DFT results

When Nd₄InSbS₉ (space group P4₃2₁2) is calculated with DFT (LDA), the enthalpy of formation is -1.59 eV atom⁻¹. When A15 Zr₃Au is calculated with r2SCAN-L, the volume is 21.1 Å³/atom. Experiment gives Zr3Au (Pm-3n) a volume of 20.64 Å³/atom (diffraction). When mullite-type BiMn₂O₅ is calculated with DFT (LDA), the elastic constant C33 is 308 GPa, the elastic constant C44 is 90.8 GPa and the elastic constant C66 is 76.9 GPa. When alpha-BeH₂ (space group Ibam) is calculated with OFR2, the compression modulus is 27 GPa.